Computed values

| Compound | Space group | System | Method | Remark | Result | experiment |
|---|---|---|---|---|---|---|
| BaSrAlGe | Amm2 | - | PET-OMat-S (machine-learned potential) | - | lowest optical phonon at the zone centre (negative if imaginary) 77.39 cm⁻¹ | - |
| BeSe2Zn | P-4m2 | - | PBEsol | - | energy of formation -0.71 eV/atom | - |
| Ta2WCN2 | Pm | - | AM05 | - | density of states within about 0.2 eV of the Fermi level 0.148 states/eV per atom | - |
| Ag2HgSe4 | I41/a | - | PBEsol | - | elastic constant C44 1.37 GPa; Poisson's ratio (Hill average) 0.433 | - |
| Ge2O8ScTa | I-4m2 | - | r2SCAN | - | calculated band gap 4.36 eV | - |
| Ga2Na2S3Se | C2 | - | HISS | without LO-TO splitting | top optical phonon 389 cm-1 | - |
| ordered Ba0.75Ca0.25Se | Cmmm | - | PET-OMat-S+D3(BJ) (machine-learned potential) | - | shear modulus (Hill average) 23.67 GPa; Young's modulus (Hill average) 59.55 GPa; Poisson's ratio (Hill average) 0.258; longitudinal speed of sound in a polycrystal 3.901 km/s; transverse speed of sound in a polycrystal 2.227 km/s; elastic Debye temperature 228.8 K | - |
| InSiTe4TlZn | I222 | - | PBEsol | - | volume 28.6 Å³/atom | - |
| delta-AuSn | - | +1% uniaxial strain along [11-20], other dimensions held | LAK | - | density of states within about 0.2 eV of the Fermi level 0.308 states/eV per atom; mean Fermi velocity 11.81 10⁵ m/s | - |
| AsCTi2 | P63/mmc | - | LDA | - | energy of formation -1.03 eV/atom | - |
| In2NbRh4Ta3 | Amm2 | +0.8% biaxial strain in the (010) plane | PET-OMAD-S (machine-learned potential) | without LO-TO splitting | top optical phonon 224 cm-1 | - |
| Al2GaZr | I4/mmm | at 20 GPa | PBEsol | without LO-TO splitting | top optical phonon 378 cm-1 | - |
| F4La2S2Sr | I4/mmm | - | GW (G0W0 from HSE06) | - | calculated band gap 3.72 eV | - |
| ditungsten carbide (W2C) | R-3m | - | PET-OMAD-S (machine-learned potential) | - | energy of formation -0.04 eV/atom | W2C (P-3m1): formation enthalpy = -26.4 kJ/mol (298 K) |
| tetragonal IrV | - | - | PET-OMat-S (machine-learned potential) | - | volume 13.9 Å³/atom | volume = 13.79 Å³/atom (diffraction) |
| TiAl2 | Cmmm | - | r2SCAN | - | phonon-limited resistivity at 300 K 16.1 μΩ cm | - |
| InOSr3 | Pm-3m | - | PBEsol | - | density of states within about 0.2 eV of the Fermi level 0.963 states/eV per atom | - |
| β-silicon carbide | - | +0.75% shear strain between [110] and [001] | DD-RSH-CAM | - | calculated band gap 2.42 eV | unstrained SiC (3C, F-43m): band gap = 2.2 eV (298 K) |
| ZrAgGa | P63/mmc | - | HISS | - | calculated band gap 0.00 eV | - |
| AlTi3Zn2 | P4/mmm | - | SevenNet-0 (machine-learned potential) | - | elastic constant C44 38.18 GPa; Poisson's ratio (Hill average) 0.401 | - |
| AgAu2Ga2Sc | P-3m1 | on the lattice of YAu2AgGa2 | r2SCAN | - | calculated band gap 0.00 eV | - |
| As3BGaIn | Cm | - | PBEsol | without LO-TO splitting | top optical phonon 599 cm-1 | - |
| GaAlNP | Pmn21 | - | r2SCAN | without LO-TO splitting | top optical phonon 664 cm-1 | - |
| BaCaCs2Se4Zn | Cm | +2% biaxial strain in the (010) plane | BEEF-vdW | - | energy relative to the unstrained cell 2.621 meV/atom; mean in-plane stress, positive in tension 0.558 GPa | - |
| IrMgMnZr | F-43m | - | HSE06 | without LO-TO splitting | top optical phonon 293 cm-1 | - |
| PdIn2 | P4/mmm | - | r2SCAN-L | - | density of states within about 0.2 eV of the Fermi level 0.381 states/eV per atom; mean Fermi velocity 9.823 10⁵ m/s | - |
| PtPd3 | P-6m2 | on the lattice of PtAu3 | r2SCAN | - | density of states within about 0.2 eV of the Fermi level 2.368 states/eV per atom; mean Fermi velocity 2.271 10⁵ m/s; Drude plasma energy (mean over directions) 5.697 eV; Drude plasma energy (in the basal plane) 6.216 eV; Drude plasma energy (along c) 4.482 eV; resistivity times mean free path, ρλ (mean over directions) 5.390 10⁻¹⁶ Ω m² | - |
| Ge5Se5SnTe | P3m1 | at 1 GPa | r2SCAN | - | lowest optical phonon at the zone centre (negative if imaginary) 32.22 cm⁻¹ | - |
| Br6MnPt | R-3 | - | HISS | - | bulk modulus 31 GPa | - |
| SrPt2Zn3 | P6/mmm | - | HSE06 | - | calculated band gap 0.00 eV | - |
| AsSbZn | P3m1 | - | HSE06 | without LO-TO splitting | top optical phonon 164 cm-1 | - |
| Pt3Ta2 | I4/mmm | - | HSE06 | - | volume 15.9 Å³/atom | - |